Task: estimate the PBEsol result for Au12In3Sn [P4/mmm, tetragonal].
Answer: formation energy per atom -0.1 eV/atom

Task: estimate the PBEsol result for Nb6Si2BC [C2/m, monoclinic].
Answer: density of electronic states g(E) within roughly 0.2 eV on either side of the Fermi level 0.404 states/eV per atom

Q: What does r²SCAN+rVV10 give for C10H8N2 [P21/c, monoclinic] (under 3 GPa)?
A: The direction-averaged hole mass m_h (harmonic mean) is 2.442 m_0.

Q: What does LDA give for Hf2RuPt3Si4 [P-4m2, tetragonal] (under 15 GPa)?
A: The density of electronic states g(E) within roughly 0.2 eV on either side of the Fermi level is 0.316 states/eV per atom.

Task: estimate the r²SCAN result for Ga3BN2P2 [P3m1] (at 3 GPa).
Answer: density of electronic states g(E) within roughly 0.2 eV on either side of the Fermi level 0.071 states/eV per atom

Q: What does HISS+SOC give for TiNb5NiPt [Pmm2, orthorhombic] (ε_biax = -1.5% in the (100) plane)?
A: The calculated E_gap is 0.0 eV.

Q: What does MACE-MPA-0 (machine-learned potential) give for TiW2Al5 [P4/mmm, tetragonal] (remark: without LO-TO splitting)?
A: The highest optical phonon frequency at Γ is 309 cm^-1.

Q: What does MN15-L give for ordered Zr0.75Ti0.25O2 [P-43m, cubic] (ε_biax = -2.4% in the (001) plane) (remark: doubtful)?
A: The m_e* is 2.62 m_0.

Task: estimate the WC result for ordered Hf0.5Ti0.5TaSi4 [P2, monoclinic].
Answer: density of electronic states g(E) within roughly 0.4 eV on either side of the Fermi level 0.274 states/eV per atom

Task: estimate the HSE06 result for Y3AlTe6 [R-3, rhombohedral] (under 1 GPa).
Answer: calculated E_g^dir 1.710 eV

Task: estimate the HSE06+D3 result for RuO4 [C2/c, monoclinic] ((001) biaxial strain, ε_∥ = +2%, ε_⊥ = 0).
Answer: m_e* 2.43 m_0

Task: estimate the BEEF-vdW result for TaW4S9Te [R3m, rhombohedral].
Answer: density of electronic states g(E) within roughly 0.4 eV on either side of the Fermi level 0.167 states/eV per atom

Q: What does PBEsol+SOC give for NiAuSn6 [R-3]?
A: The density of electronic states g(E) within roughly 0.2 eV on either side of the Fermi level is 0.439 states/eV per atom.

Task: estimate the PBEsol result for CaPt2AlSn [P4/nmm] (+2% uniaxial strain along [110]).
Answer: density of electronic states g(E) within roughly 0.2 eV on either side of the Fermi level 0.548 states/eV per atom, strain energy E_s 0.607 meV atom⁻¹ and stress along the uniaxial loading direction (positive for tension) 0.548 GPa

Task: estimate the PBEsol result for ZrV2O6 [Cm, monoclinic] (parallel (FM) spin order).
Answer: net magnetic moment μ 0.2 μB/atom

Task: estimate the revTPSS result for ordered In0.4Al0.6As0.2Sb0.8 [R3m, rhombohedral] (remark: doubtful: it includes the strain energy of another functional's geometry).
Answer: formation energy per atom -0.1 eV/atom

Q: What does PET-OMat-S (machine-learned potential) give for W [Fd-3m, cubic] (ε_biax = +1.5% in the (001) plane)?
A: The volume is 17 Å³/atom.
In experiments on unstrained W (Im-3m), the volume is 15.85 Å³/atom (diffraction).

Task: estimate the optB88-vdW result for InTaO4 [Cmcm, orthorhombic] ((001) biaxial strain, ε_∥ = -2.4%, ε_⊥ = 0).
Answer: direction-averaged hole mass m_h (harmonic mean) 1.516 m_0, strain energy E_s 10.03 meV atom⁻¹ and average in-plane stress (tensile positive) -4.594 GPa

Q: What does PBEsol+SOC give for GaAl3N3As [P3m1, trigonal]?
A: The calculated E_gap is 0.0 eV.

Q: What does LDA give for C8H8N18O8 [P-1] (+2% biaxial strain in the (001) plane, other dimensions held) (remark: doubtful: the result may have an error that comes from the set-up or the analysis)?
A: The direction-averaged hole mass m_h (harmonic mean) is 5.819 m_0.

Task: estimate the PBEsol result for Ba6NiAu [P-31c, trigonal].
Answer: density of electronic states g(E) within roughly 0.4 eV on either side of the Fermi level 0.919 states/eV per atom

Q: What does HSE06 give for Na2BiFeO4 [P2/m, monoclinic]?
A: The highest spin moment of any atom is 4.163 Bohr magnetons.

Q: What does PBEsol give for V4PbSiN2 [P2/m, monoclinic]?
A: The bulk modulus B_0 is 180 GPa.

Q: What does r²SCAN give for Y2Co4Si3P [P4mm, tetragonal] (uniaxial strain ∥ [110]: +1%)?
A: The volume is 14 Å³/atom.

Q: What does PBEsol give for Mn4FeRu3Ni4Ga4 [P-43m, cubic] (uniaxial strain ∥ [111]: -0.75%)?
A: The density of electronic states g(E) within roughly 0.4 eV on either side of the Fermi level is 0.693 states/eV per atom, the near-E_F spin polarization is 48.96 %, the highest spin moment of any atom is 2.997 Bohr magnetons, the strain energy E_s is 0.714 meV atom⁻¹ and the stress along the uniaxial loading direction (positive for tension) is -2.513 GPa.

Q: What does PET-OMat-S (machine-learned potential) give for In3GaAs2Sb2 [Amm2] (-2% biaxial strain in the (010) plane)?
A: The strain energy E_s is 7.243 meV atom⁻¹ and the average in-plane stress (tensile positive) is -1.855 GPa.

Q: What does r²SCAN give for ZrHgS2 [R-3m, rhombohedral]?
A: The volume is 26 Å³/atom.

Q: What does r²SCAN give for Ta4NbC5 [I4/m]?
A: The density of electronic states g(E) within roughly 0.2 eV on either side of the Fermi level is 0.310 states/eV per atom.

Q: What does r²SCAN give for ordered CdSe0.5Te0.5 [P-4m2, tetragonal] (+3% strain along the [100] axis, no transverse cell relaxation)?
A: The m_e* is 0.08 m_0.

Task: estimate the r²SCAN result for HfNbV2N4 [P4/mmm].
Answer: calculated E_gap 0.0 eV

Q: What does PET-OMat-S (machine-learned potential) give for Ta4Cr3 [I4/mmm]?
A: The formation energy per atom is 0.0 eV/atom.

Q: What does r²SCAN+SOC give for La3AuN3 [P4/mmm, tetragonal]?
A: The calculated E_gap is 0.0 eV.